{"formula": "CuPt-ordered Ga2PAs", "observed": "Ga2PAs (alloy, F-43m): band gap = 2.0 eV (300 K)", "xc": "rSCAN", "computed band gap [eV]": 1.41}
{"formula": "TiSi2-type RuAl2", "case": "uniaxially strained by -2% along [100]", "xc": "r2SCAN", "remark": "without LO-TO splitting", "top optical phonon [cm⁻¹]": 486}
{"formula": "MgZnSeTe", "sg": "No. 25", "xc": "r2SCAN", "volume [Å³ per atom]": 27.6}
{"formula": "rock-salt RbH", "sg": "Fm-3m", "case": "+1.5% biaxial strain in the (001) plane, other dimensions held", "xc": "PET-MAD-S 1.6 (machine-learned potential)", "remark": "without LO-TO splitting", "top optical phonon [cm⁻¹]": 450}